Computed values

HISS run on stannite Cu2HgSnSe4 [I-42m] finished: volume = 25 Å³ per atom [lab value: volume 24.25 Å³/atom (diffraction)]